r2SCAN0 gives AlGa2ScN4 (space group Pm) (strained +2.25% in shear between [100] and [010]) a theoretical VBM–CBM gap of 4.98 eV. r2SCAN+D3(BJ) gives C12H12N2Te2 (space group P-1) (at 2 GPa) a direction-averaged hole mass mh (harmonic mean) of 0.951 m₀. vdW-DF2 gives InCdRbI4Br2 (space group C2) (biaxial ε∥ = -0.75%, (001) plane) (remark: doubtful: it relaxed to a cell whose proportions differ from the given one's by over 8%) a strain energy Es of 0.364 meV atom⁻¹ and an average of the two in-plane principal stresses (tension taken as positive) of -0.169 GPa. MACE-MPA-0 (machine-learned potential) gives IrPd6Fe (space group P4/mmm) (remark: without LO-TO splitting) a top zone-centre optical mode of 208 cm^-1. DFT-PBEsol predicts that Cd3Au4Hf2 (space group P-3m1) has a theoretical VBM–CBM gap of 0.00 eV. hybrid DFT (HSE06) predicts that GaAl7P2As6 (space group Pm) (remark: doubtful: it includes the strain energy of another functional's geometry) has a formation energy of -0.63 eV per atom. DFT-PBEsol predicts that Zr2FeIr2CoAl2 (space group P-4m2) (+1.5% uniaxial strain along [001], other dimensions held) has an average nearest-neighbor distance of 2.681 Å, a smallest first-neighbour distance of iron of 2.680 Å and a longest Fe bond length in the first coordination shell of 2.680 Å. vdW-DF-cx gives SnIn2Ag4 (space group R-3m) (remark: doubtful: it includes the strain energy of another functional's geometry) a formation energy of 0.05 eV per atom. BEEF-vdW gives PdNiPt5Si2 (space group I-4m2) a D(E) averaged from about 0.2 eV below to about 0.2 eV above EF of 0.697 states/eV per atom. hybrid DFT (HSE06) predicts that Ag3V (space group I4/mmm) (remark: not the ground state) has a theoretical VBM–CBM gap of 0.00 eV. PET-OMat-S (machine-learned potential) predicts that RuAgP (space group F-43m) has a lowest optical-branch frequency at the BZ center (negative for an imaginary mode) of 184.6 cm^-1. DFT (r2SCAN) gives BiSc4Te2Se (space group I4/mmm) a unit-cell edge length a of 5.831 Å, a length of lattice vector c of 11.68 Å, a theoretical density of 6.049 g/cm^3 and an average nearest-neighbor distance of 2.833 Å. WC predicts that Ti3Pt2NiSi3 (space group P3m1) has an effective mass of electrons of 1.82 m₀. DFT (r2SCAN) predicts that VCo2Pb (space group I4/mmm) (on the lattice of VCo2Ge) has a theoretical VBM–CBM gap of 0.00 eV. DFT (r2SCAN) predicts that Cu2SbSn (space group Cmmm) has a formation energy of 0.34 eV per atom. DFT (r2SCAN) gives Co2Cu3Mo (space group P-6m2) a D(E) averaged from about 0.2 eV below to about 0.2 eV above EF of 0.599 states/eV per atom, a near-EF spin polarization of -26.26 % and a maximum site-projected spin moment of 1.949 μ_B. Stillinger-Weber (force field) predicts that HgZn5SSe5 (space group R3) has a volume per atom of 23.0 Å³/atom. GW (G₀W₀@HSE06) predicts that Cu2SrSiSe4 (space group I222) has a theoretical VBM–CBM gap of 1.43 eV. BEEF-vdW gives Mo3Ir2NiSi3 (space group P3m1) a formation energy of 0.07 eV per atom. PET-OMAD-S (machine-learned potential) predicts that calcium chromate(VI) (space group Imma) has a volume per atom of 13.8 Å³/atom. Experiment gives CaCrO4 (I41/amd) a volume of 13.89 Å³/atom (diffraction). DFT (r2SCAN) gives Mn8V3CrIr4 (space group Pm-3m) (on the lattice of Ti8V3CrIr4) (remark: doubtful) a net spin moment of 1.54 μB per atom. DFT-PBEsol gives stannite Cu2ZnSiTe4 (space group I-42m) (-1.5% uniaxial strain along [110]) a strain energy Es of 1.496 meV atom⁻¹ and a uniaxial normal stress (compression negative) of -1.075 GPa. DFT-PBEsol predicts that CsNaOsO4 (space group I-4) (+1% uniaxial strain along [001]) has a volume per atom of 23.1 Å³/atom. hybrid DFT (HSE06) gives K3RbI4 (space group Cmmm) a theoretical density of 3.127 g/cm^3, an average nearest-neighbor distance of 3.587 Å, a unit-cell edge length a of 10.22 Å, a length of lattice vector b of 14.45 Å, a length of lattice vector c of 5.108 Å and a ⟨d⟩ from the K site to its 6 NNs of 3.596 Å. hybrid DFT (HSE06) gives Sn2NbTa3O12 (space group P1) a volume per atom of 13.0 Å³/atom. DFT-PBEsol predicts that SmCuGe (space group Cmcm) has a theoretical VBM–CBM gap of 0.00 eV. DFT-PBEsol gives NiPt6Co (space group P4/mmm) an incompressibility of 271 GPa. SevenNet-0+D3(BJ) (machine-learned potential) predicts that AlAuSiO4 (space group I-4) (remark: without LO-TO splitting) has a top zone-centre optical mode of 954 cm^-1. DFT (r2SCAN) predicts that Mo2Sr2CP2 (space group C2/m) has a volume per atom of 20.1 Å³/atom. r2SCAN+rVV10 gives Sc3GaAl4N8 (space group Cm) (-2% biaxial strain in the (010) plane) a theoretical direct band gap of 3.703 eV. DFT (r2SCAN) gives Fe2AgSbTe4 (space group Aem2) (biaxial ε∥ = -2.4%, (001) plane) (remark: doubtful: it relaxed to a cell whose proportions differ from the given one's by over 8%) a net spin moment of 0.00 μB per atom. hybrid DFT (HSE06) predicts that WAs (space group P4/nmm) has a theoretical VBM–CBM gap of 0.00 eV.